{"formula": "GeSiO4", "sg": "P2/c", "case": "(001) surface, 4.7 Å film", "xc": "vdW-DF-C09", "ionization energy [eV]": 7.80}
{"formula": "CsCNO(010) surface", "sg": "Pnma, #62", "case": "9.6 Å thick", "xc": "GGA-PBEsol", "ionization energy [eV]": 5.55}
{"formula": "WMoS4", "sg": "Pm", "case": "sheet, 2 layers", "xc": "HSE06@PBE", "remark": "doubtful", "ionization energy [eV]": 5.55}
{"formula": "MgSnN2", "sg": "R3m", "case": "(11-20) surface, 10.1 Å film", "xc": "GGA-PBE", "ionization energy [eV]": 4.87}
{"formula": "CdZnS2", "sg": "P3m1", "case": "(11-20) surface, 7.9 Å film", "xc": "GGA-PBEsol", "ionization energy [eV]": 6.13}
{"formula": "chalcopyrite CuInSe2(110) surface", "case": "4.2 Å thick", "xc": "GGA-PBEsol", "ionization energy [eV]": 5.35, "observed": "CuInSe2 (I-42d): ionisation energy = 5.65 eV (single crystal, (011) face, photoelectron spectroscopy)"}
{"formula": "Al3P2As(100) surface", "sg": "Imm2, #44", "case": "7.8 Å thick", "xc": "PBE+D3", "ionization energy [eV]": 5.63}
{"formula": "In3Al2As4Sb", "sg": "Cm", "case": "(010) surface, 4.3 Å film", "xc": "GGA-PBE", "ionization energy [eV]": 5.26}
{"formula": "InAs", "case": "(110)-oriented film, around 13 Å in thickness", "xc": "GGA-PBE", "ionization energy [eV]": 4.81}
{"formula": "1T-HfS2", "sg": "P-3m1, #164", "case": "atomically thin sheet, 5L", "xc": "GGA-PBEsol", "ionization energy [eV]": 6.24}
{"formula": "B2 CsCl(110) surface", "case": "8.4 Å thick", "xc": "PBE+D4", "ionization energy [eV]": 5.36, "observed": "CsCl (Pm-3m): ionisation energy = 7.71 eV (photoelectric threshold)"}
{"formula": "baddeleyite-type HfO2(001) surface", "case": "10.6 Å thick", "xc": "GGA-PBE", "ionization energy [eV]": 7.14}
{"formula": "SnSSe", "sg": "P21/m", "case": "sheet, 1 layer", "xc": "HSE06 hybrid DFT", "ionization energy [eV]": 6.62}
{"formula": "CsLiTeO4(100) surface", "sg": "I-4, #82", "case": "15.1 Å thick", "xc": "PBE+D3(BJ)", "ionization energy [eV]": 6.70}
{"formula": "SnGe2(010) surface", "sg": "Imm2, #44", "case": "hydrogen-terminated film, 6.4 Å thick", "xc": "PBE+D3", "ionization energy [eV]": 4.37}
{"formula": "NbVO5(010) surface", "sg": "Cm, #8", "case": "3.7 Å thick", "xc": "r2SCAN+D3(BJ)-ATM", "ionization energy [eV]": 7.15}